Within r²SCAN, ordered Hf0.5Ti0.5V3 (P4mm) ((1+1) SL) is found to have a calculated density of 7.437 g/cc, a mean nearest-neighbor separation of 2.623 Å, a length of lattice vector a of 3.043 Å, a cell length c of 12.83 Å, an average nearest-neighbor distance around Ti (CN = 13) of 2.938 Å and an average nearest-neighbor distance around Hf (CN = 13) of 2.999 Å.
1T-NbS2 was studied in r²SCAN+D3(BJ), where its calculated density equals 4.526 g/cc, its mean nearest-neighbor separation equals 2.471 Å, its length of lattice vector a equals 3.366 Å, its cell length c equals 5.871 Å and its average nearest-neighbor distance around S (CN = 3) equals 2.471 Å. In the lab, NbS2 (P-3m1) shows a = 3.42, c = 5.938 Å (film, 293 K, synchrotron powder XRD). In the lab, NbS2 (rhombohedral, R3m) shows a density of 4.4 g/cm³ (298 K).
Zr2CN (Pmmm) ((3+3) SL) was studied in r²SCAN, where its calculated density equals 6.868 g/cc, its mean nearest-neighbor separation equals 2.298 Å, its length of lattice vector a equals 3.294 Å, its unit-cell parameter b equals 4.650 Å, its cell length c equals 9.870 Å and its average nearest-neighbor distance around N (CN = 6) equals 2.333 Å.
Zr2Sc2Co3Ga (P4mm) (2 + 2 superlattice) was studied in PBEsol, where its calculated density equals 6.777 g/cc, its mean nearest-neighbor separation equals 2.708 Å, its length of lattice vector a equals 3.130 Å, its cell length c equals 12.98 Å, its average nearest-neighbor distance around Sc (CN = 13) equals 2.879 Å and its average nearest-neighbor distance around Zr (CN = 13) equals 2.899 Å.
Within PBEsol, Fe2W2ScLa (Pmna) ((2+2) SL) is found to have a calculated density of 10.96 g/cc, a mean nearest-neighbor separation of 2.652 Å, a length of lattice vector a of 5.454 Å, a unit-cell parameter b of 10.58 Å, a cell length c of 6.969 Å and an average nearest-neighbor distance around Sc (CN = 16) of 3.056 Å.
Within r²SCAN, Ti4Cd2SiC (P2/c) ((2+2) SL) is found to have a calculated density of 5.570 g/cc, a mean nearest-neighbor separation of 2.357 Å, a length of lattice vector a of 7.560 Å, a unit-cell parameter b of 6.845 Å, a cell length c of 5.509 Å and a cell angle beta (conventional cell) of 107.3 °.
Ge4SeSTe2 (Pm) ((2+2) SL) was studied in r²SCAN+rVV10, where its calculated density equals 5.179 g/cc, its mean nearest-neighbor separation equals 2.571 Å, its length of lattice vector a equals 6.628 Å, its unit-cell parameter b equals 3.917 Å, its cell length c equals 16.43 Å and its cell angle beta (conventional cell) equals 99.02 °.
ZrTa3AlSn (Amm2) (2 + 2 superlattice) was studied in r²SCAN, where its calculated density equals 11.28 g/cc, its mean nearest-neighbor separation equals 2.736 Å, its length of lattice vector a equals 18.71 Å, its unit-cell parameter b equals 5.433 Å, its cell length c equals 9.034 Å and its average nearest-neighbor distance around Sn (CN = 10) equals 2.846 Å.
Within PBEsol, CuZr (Cmmm) is found to have a calculated density of 7.733 g/cc, a mean nearest-neighbor separation of 2.727 Å, a length of lattice vector a of 6.501 Å, a unit-cell parameter b of 6.886 Å, a cell length c of 2.970 Å and an average nearest-neighbor distance around Cu (CN = 13) of 2.931 Å. When CuZr (amorphous) is measured, the density is 7.404 g/cm³.
Within r²SCAN, NbNa2Cl2Br4 (C2/m) is found to have a calculated density of 3.391 g/cc, a mean nearest-neighbor separation of 2.564 Å, a length of lattice vector a of 11.80 Å, a unit-cell parameter b of 7.394 Å, a cell length c of 6.957 Å and a cell angle beta (conventional cell) of 121.4 °.
Within r²SCAN, InCu3 (I4/mmm) is found to have a calculated density of 9.177 g/cc, a mean nearest-neighbor separation of 2.680 Å, a length of lattice vector a of 3.850 Å, a cell length c of 7.457 Å and an average nearest-neighbor distance around In (CN = 12) of 2.694 Å.
MoCrP2 (P-3m1) ((3+3) SL) was studied in r²SCAN, where its calculated density equals 6.527 g/cc, its mean nearest-neighbor separation equals 2.371 Å, its length of lattice vector a equals 3.167 Å, its cell length c equals 18.44 Å, its average nearest-neighbor distance around Mo (CN = 6) equals 2.448 Å and its average nearest-neighbor distance around Cr (CN = 6) equals 2.331 Å.
Within r²SCAN, TaAgCu2 (I4/mmm) is found to have a calculated density of 12.10 g/cc, a mean nearest-neighbor separation of 2.647 Å, a length of lattice vector a of 4.323 Å, a cell length c of 6.109 Å and an average nearest-neighbor distance around Ag (CN = 12) of 2.783 Å.
Within r²SCAN, L12 Pd3Ti (Pm-3m) is found to have a calculated density of 10.29 g/cc, a mean nearest-neighbor separation of 2.756 Å, a length of lattice vector a of 3.898 Å and an average nearest-neighbor distance around Pd (CN = 12) of 2.756 Å. Experimentally, it has a = 3.82 Å (diffraction).
La2CoPdGe4Si2 (P4mm) (1 + 1 superlattice) was studied in r²SCAN, where its calculated density equals 6.987 g/cc, its mean nearest-neighbor separation equals 2.539 Å, its length of lattice vector a equals 4.382 Å, its cell length c equals 9.774 Å, its average nearest-neighbor distance around Pd (CN = 5) equals 2.477 Å and its average nearest-neighbor distance around Co (CN = 5) equals 2.359 Å.
Within r²SCAN, B19 AuTi (Pmma) is found to have a calculated density of 12.06 g/cc, a mean nearest-neighbor separation of 2.831 Å, a length of lattice vector a of 4.607 Å, a unit-cell parameter b of 2.962 Å, a cell length c of 4.941 Å and an average nearest-neighbor distance around Au (CN = 12) of 2.878 Å. In experiments on AuTi (Pmma), a = 4.6, b = 2.93, c = 4.85 Å (powder, X-ray diffraction, on the paper's own axes).
Within r²SCAN, AuNi2YLa (Pmma) ((2+2) SL) is found to have a calculated density of 8.919 g/cc, a mean nearest-neighbor separation of 2.638 Å, a length of lattice vector a of 3.857 Å, a unit-cell parameter b of 3.766 Å, a cell length c of 13.90 Å and an average nearest-neighbor distance around La (CN = 10) of 3.087 Å.
Pd2ErYAs2P2 (P4mm) ((1+1) SL) was studied in PBEsol, where its calculated density equals 7.824 g/cc, its mean nearest-neighbor separation equals 2.652 Å, its length of lattice vector a equals 3.905 Å, its cell length c equals 9.477 Å, its average nearest-neighbor distance around Er (CN = 12) equals 3.019 Å and its average nearest-neighbor distance around Y (CN = 12) equals 3.032 Å.
Zr2TeSe (Pmc21) (1 + 1 superlattice) was studied in r²SCAN, where its calculated density equals 7.046 g/cc, its mean nearest-neighbor separation equals 2.785 Å, its length of lattice vector a equals 3.692 Å, its unit-cell parameter b equals 6.857 Å, its cell length c equals 7.243 Å and its average nearest-neighbor distance around Te (CN = 6) equals 2.908 Å.
Within r²SCAN, Ag3Cu3Ti2 (P2_1/m) ((2+2) SL) is found to have a calculated density of 8.507 g/cc, a mean nearest-neighbor separation of 2.644 Å, a length of lattice vector a of 4.677 Å, a unit-cell parameter b of 5.679 Å, a cell length c of 8.964 Å and a cell angle beta (conventional cell) of 90.01 °.
GaAlZnV (Pmm2) ((4+4) SL) was studied in r²SCAN, where its calculated density equals 6.226 g/cc, its mean nearest-neighbor separation equals 2.583 Å, its length of lattice vector a equals 3.651 Å, its unit-cell parameter b equals 3.656 Å, its cell length c equals 17.03 Å and its average nearest-neighbor distance around Ga (CN = 12) equals 2.741 Å.
Within r²SCAN, Cu6InSn (P-6m2) (1 + 1 superlattice) is found to have a calculated density of 9.147 g/cc, a mean nearest-neighbor separation of 2.604 Å, a length of lattice vector a of 5.460 Å, a cell length c of 4.323 Å, an average nearest-neighbor distance around Sn (CN = 12) of 2.733 Å and an average nearest-neighbor distance around In (CN = 12) of 2.732 Å.
AgCuAuInBi2 (Pm) (2 + 2 superlattice) was studied in r²SCAN, where its calculated density equals 10.48 g/cc, its mean nearest-neighbor separation equals 2.794 Å, its length of lattice vector a equals 6.588 Å, its unit-cell parameter b equals 4.633 Å, its cell length c equals 9.358 Å and its cell angle beta (conventional cell) equals 90.37 °.
Within r²SCAN, SnZnTi6 (P4/mmm) ((1+1) SL) is found to have a calculated density of 5.770 g/cc, a mean nearest-neighbor separation of 2.847 Å, a length of lattice vector a of 4.091 Å, a cell length c of 8.105 Å, an average nearest-neighbor distance around Sn (CN = 12) of 2.916 Å and an average nearest-neighbor distance around Zn (CN = 12) of 2.852 Å.
ordered RuSi0.5Ge0.5 (Fm-3m) ((1+1) SL) was studied in r²SCAN, where its calculated density equals 9.659 g/cc, its mean nearest-neighbor separation equals 2.567 Å, its length of lattice vector a equals 5.927 Å, its average nearest-neighbor distance around Si (CN = 8) equals 2.567 Å and its average nearest-neighbor distance around Ge (CN = 8) equals 2.567 Å.
Within PBEsol, Ir4Ti4LuGd (P4/mmm) ((1+1) SL) is found to have a calculated density of 11.49 g/cc, a mean nearest-neighbor separation of 2.652 Å, a length of lattice vector a of 4.184 Å, a cell length c of 10.66 Å, an average nearest-neighbor distance around Lu (CN = 16) of 3.293 Å and an average nearest-neighbor distance around Gd (CN = 16) of 3.317 Å.
NbSe (P-6m2) was studied in r²SCAN, where its calculated density equals 8.009 g/cc, its mean nearest-neighbor separation equals 2.639 Å, its length of lattice vector a equals 3.440 Å, its cell length c equals 3.477 Å and its average nearest-neighbor distance around Se (CN = 6) equals 2.639 Å.
Within PBEsol, ordered NiZr0.5Ti0.5 (P-1) ((4+4) SL) is found to have a calculated density of 7.214 g/cc, a mean nearest-neighbor separation of 2.537 Å, a length of lattice vector a of 3.105 Å, a unit-cell parameter b of 5.033 Å, a cell length c of 15.86 Å and an average nearest-neighbor distance around Ti (CN = 7) of 2.565 Å.
SnCo2Ca2Si (P4mm) ((1+1) SL) was studied in PBEsol, where its calculated density equals 4.912 g/cc, its mean nearest-neighbor separation equals 2.556 Å, its length of lattice vector a equals 4.100 Å, its cell length c equals 6.936 Å, its average nearest-neighbor distance around Si (CN = 4) equals 2.284 Å and its average nearest-neighbor distance around Sn (CN = 4) equals 2.541 Å.
L12 Al3Tm was studied in PBEsol, where its calculated density equals 5.671 g/cc, its mean nearest-neighbor separation equals 2.957 Å, its length of lattice vector a equals 4.182 Å and its average nearest-neighbor distance around Al (CN = 12) equals 2.957 Å. As measured, it has a density of 5.598 g/cm³ (X-ray density) and a = 4.2 Å (Cu3Au type).
MoWPt4Pd4 (P21/m) (2 + 2 superlattice) was studied in r²SCAN, where its calculated density equals 16.39 g/cc, its mean nearest-neighbor separation equals 2.717 Å, its length of lattice vector a equals 6.175 Å, its unit-cell parameter b equals 3.885 Å, its cell length c equals 12.55 Å and its cell angle beta (conventional cell) equals 90.70 °.
SnTiO4 (P2/c) ((1+1) SL) was studied in r²SCAN, where its calculated density equals 5.760 g/cc, its mean nearest-neighbor separation equals 1.949 Å, its length of lattice vector a equals 4.646 Å, its unit-cell parameter b equals 5.638 Å, its cell length c equals 5.076 Å and its cell angle beta (conventional cell) equals 90.95 °.